DFT results

Q: What does DFT-r2SCAN give for NaBa<sub>4</sub>Y<sub>2</sub>B<sub>8</sub>O<sub>18</sub>IBr<sub>2</sub> (space group P4<sub>2</sub>nm)?
A: The minimum principal piezoelectric strain coefficient for a field along the polar axis is -3.7 pC/N, the maximum thickness-shear electromechanical coupling coefficient k² is 5.5 %, the largest transverse piezoelectric stress coefficient e<sub>31</sub>,f of a film clamped in plane is 0.51 C/m2 and the max. harvester FoM e<sub>31</sub>,f²/ε is 3.1 GPa.

Q: What does DFT-r2SCAN give for a (211) slab of ErWB<sub>4</sub> (space group Pbam)?
A: The surface energy is 2.52 J/m².

Q: What does DFT-r2SCAN give for Gd<sub>3</sub>AsO<sub>3</sub> (space group C2/m) (temperature: 300)?
A: The four-phonon (4ph) share of scattering among the phonons responsible for heat transport at 300 K from the Peierls–Boltzmann equation in r2SCAN is 10.2 % and the mean free path above which phonons carry half of the heat at 300 K (Boltzmann transport, r²SCAN) is 14.0 nm.

Q: What does DFT-HSE06 give for MgZn<sub>4</sub>Se<sub>5</sub> (space group P3m1)?
A: The calculated electronic band gap is 2.45 eV.

Task: estimate the Meep, on r²SCAN result for Hf<sub>2</sub>TaPt<sub>6</sub> (space group P4/mmm).
Answer: 365 nm extinction ratio as a wire-grid polarizer 38.1 dB and wire grid polarizer transmission (365 nm) 65 %

Task: estimate the DFT-r2SCAN result for Mg<sub>7</sub>Mn<sub>3</sub>V<sub>3</sub>O<sub>13</sub> (space group R3).
Answer: bulk modulus B 171 GPa

Task: estimate the DFT-r2SCAN result for Sc5HfTi2N8 (space group P2/m).
Answer: lowest of the three principal plasma energies 3.42 eV, ratio of the second-largest to the largest principal plasma energy 0.99, solar-weighted absorptance of a planar surface 49 %, light transmittance τ<sub>v</sub> of a layer of thickness 200 nm under daylight illumination 5 %, −ε′/ε″ (555 nm) 0.00 and reflectivity R(λ = 555 nm) 13 %

As measured, BaZrO3 (perovskite, Pm-3m) has a band gap of 5.0 eV (powder, optical spectroscopy).
Q: What does DFT-HSE06 give for barium zirconate (space group I4/mcm)?
A: The calculated electronic band gap is 4.73 eV.

Q: What does r²SCAN+DMFT at 600 K with a fixed double counting give for Ti<sub>3</sub>Mn<sub>3</sub>GaGe<sub>2</sub> (space group P-62m) (double counting: fixed, bands: r2scan, kelvin: 600)?
A: The resistivity change with the assumed scattering rate scaled by 0.1 is 8 %, the paramagnetic-state power factor at 600 K from dynamical mean-field theory is 0.0 μW/(cm K²) and the paramagnetic DMFT electronic thermal conductivity at 600 K is 7.3 W/m-K.

Task: estimate the r²SCAN+U result for Lu<sub>2</sub>CrSbO<sub>7</sub> (space group Imma) (remark: the magnetic order is undecided).
Answer: net magnetic moment μ 0.27 μB per atom

Task: estimate the r²SCANh result for Mg<sub>3</sub>CdZn<sub>4</sub>Si<sub>6</sub>As<sub>12</sub>S<sub>2</sub> (space group P1).
Answer: density 4.20 g cm⁻³

Q: What does r²SCAN+rVV10 give for Li<sub>2</sub>CaSe<sub>2</sub> (space group P-3m1)?
A: The E<sub>f</sub> is -1.78 eV atom⁻¹.